## triclinic BaSn₂Te₃ (P1̄, #2)
HSE12s results
calculated minimum direct energy gap: 1.002 eV
harmonic average of the effective mass of holes over crystal directions: 0.155 m_0

## orthorhombic FeMnNi₂ (Pmmm, #47), (110) surface, d_slab = 6.0 Å
GGA-PBEsol results
remark: not the ground state
surface energy per unit area: 2.45 J m⁻²

## monoclinic AsPRu (P2/m, #10), neutral Ru on the As site (RuAs), 24-site supercell
r2SCAN meta-GGA results
average outward movement of the atoms coordinating the defect site: 0.003 Å
maximum host-atom displacement Δr_max: 0.126 Å

## rhombohedral La₂O₆RuSr (R3̄, #148), F-on-O substitution (FO), 1 out of 24
r²SCAN+rVV10 results
net magnetic moment of the simulation cell (spin only): 7 Bohr magnetons
maximum atom-resolved spin moment: 1.333 Bohr magnetons

## Al4CO4 (Cmc21)
HSE06 hybrid DFT results
calculated largest energy gap near the Fermi level: 5.182 eV
calculated ε(lowest unoccupied) − ε(highest occupied): 5.182 eV

## trigonal MoSe₂Te₂V (P3m1, #156), Sb-on-Mo substitution (Sb(Mo)), 1 out of 4
r2SCAN meta-GGA results
remark: doubtful: it includes the strain energy of another functional's geometry
ΔE_sub: 3.71 eV

## V3Co (Pm-3n), Ge substituting for Co, 1 in 8
HSE06 hybrid DFT results
DOS near EF (about ±0.4 eV): 0.616 states/eV per atom

## In2MnNiO6 (P21/c)
vdW-DF2 results
maximum atom-resolved spin moment: 2.768 Bohr magnetons
experiment: ordered moment = 3 μB (for Mn, 1.5 K, neutron powder diffraction)

## monoclinic CSe₅Y₆ (C2/m, #12)
r2SCAN meta-GGA results
lattice constant a: 6.961 Å
unit-cell edge length b: 12.03 Å
unit cell dimension c: 6.945 Å

## tetragonal Br₅ClCs₂Ir (I4mm, #107), (100) surface, d_slab = 11.0 Å
GGA-PBEsol results
work function: 5.86 eV

## Hf₂Se₆Ta, neutral vacancy on the Se sublattice (VSe) in a sheet, 36-atom cell, μi = μi(pure element)
r²SCAN+SOC results
remark: doubtful: it includes the strain energy of another functional's geometry
energy of formation: 3.05 eV

## trigonal Al₃RhRu₂ (P3̄m1, #164), (101̄0) surface, d_slab = 10.9 Å
r2SCAN meta-GGA results
DOS near EF (about ±0.2 eV): 0.525 states/eV per atom

## hP12-WB2 (P63/mmc), Bi substituting for W, 6.25% Bi
GGA-PBEsol results
DOS near EF (about ±0.4 eV): 0.281 states/eV per atom

## monoclinic Hg₂STe₃Zn₂ (Cm, #8), (010) surface, d_slab = 6.5 Å
r²SCAN+D4 results
surface energy per unit area: 0.28 J m⁻²

## Nb6Cu7 (R-3m)
GGA-PBEsol results
remark: without LO-TO splitting
top zone-centre optical mode: 316 cm⁻¹

## cubic HfMgPd₂ (Fm3̄m, #225), Mn-on-Hf substitution (MnHf), 1 out of 8
PET-OMat-S (machine-learned potential) results
ΔE_sub: 0.88 eV

## B2 PtAl (Pm-3m), (110) surface, 4.3 Å film
MEAM (force field) results
surface energy per unit area: 1.71 J m⁻²

## tetragonal AlIn₄Ti₅ (P4/mmm, #123), (110) surface, d_slab = 8.3 Å
HSE12s results
DOS near EF (about ±0.2 eV): 0.793 states/eV per atom

## ScVFe2 (P4/mmm)
r²SCAN-L results
remark: doubtful: it includes the strain energy of another functional's geometry
E_f: -0.10 eV per atom

## Sr3YZn4 (P4/mmm)
PET-MAD-S 1.6 (machine-learned potential) results
G_VRH: 22.38 GPa
Young's modulus (Voigt–Reuss–Hill average): 54.88 GPa
single-crystal elastic constant C11: 56.70 GPa
single-crystal elastic constant C12: 20.82 GPa
single-crystal elastic constant C13: 21.49 GPa
single-crystal elastic constant C33: 60.00 GPa

## CuCrO2 (C2/m), neutral Cu-on-Cr antisite, 32-atom cell, from the pure elements
r²SCAN-L results
remark: doubtful: it includes the strain energy of another functional's geometry
energy of formation: 4.11 eV

## hexagonal AlAuNiZr (P6̄m2, #187), Pd-on-Ni substitution (PdNi), 1 out of 8
r2SCAN meta-GGA results
lattice constant a: 4.270 Å
unit cell dimension c: 8.409 Å
mean dopant-site bond length (CN = 11): 2.785 Å
ΔV_atom/V_atom: 1.002 %

## orthorhombic Ga₄N₃P (Pmn2₁, #31), neutral vacancy on the Ga sublattice (VGa) (site 3 of 3), 32-site supercell
r²SCAN+rVV10 results
net magnetic moment of the simulation cell (spin only): 3 Bohr magnetons
maximum atom-resolved spin moment: 0.605 Bohr magnetons

## Ca2Ir4Ga3Sn (P-4m2)
DFT-LDA results
DOS near EF (about ±0.4 eV): 0.417 states/eV per atom

## monoclinic AsSc₃Te₂ (C2/c, #15)
HSE06 hybrid DFT results
calculated bandgap energy: 0.00 eV

## cubic AlH₆Lu (Fm3̄m, #225)
GGA-PBEsol results
remark: doubtful
harmonic average of the effective mass of holes over crystal directions: 0.627 m_0

## hexagonal Al₅Mo (P6₃22, #182), Sn-on-Mo substitution (SnMo), 1 out of 8
GGA-PBEsol results
DOS near EF (about ±0.4 eV): 0.319 states/eV per atom

## rhombohedral LaSe₅Y₄ (R3̄m, #166), (112̄0) surface, d_slab = 6.1 Å
r²SCAN+D3(BJ) results
DOS near EF (about ±0.2 eV): 0.619 states/eV per atom

## monoclinic CaK₂O₄Sn (P2/m, #10), neutral Ca on the K site (CaK) (site 2 of 2), 32-atom cell, μi = μi(pure element)
r2SCAN meta-GGA results
energy of formation: -1.04 eV

## MnP-type SV, (110) surface, d_slab = 6.9 Å
GGA-PBEsol results
surface energy per unit area: 1.49 J m⁻²

## tetragonal AgCu₅Zn₄ (P4/mmm, #123), (110) surface, d_slab = 6.2 Å
r²SCAN+rVV10 results
remark: doubtful: the cells may differ in a second way, such as a distortion that only some of them made, so their differences needn't come from the stated change
DOS near EF (about ±0.2 eV): 0.305 states/eV per atom

## monoclinic AlGaN₄Sc₂ (C2/m, #12), neutral Al on the Sc site (AlSc), 32-site supercell
HSE06 hybrid DFT results
calculated largest energy gap near the Fermi level: 2.575 eV
calculated ε(lowest unoccupied) − ε(highest occupied): 2.575 eV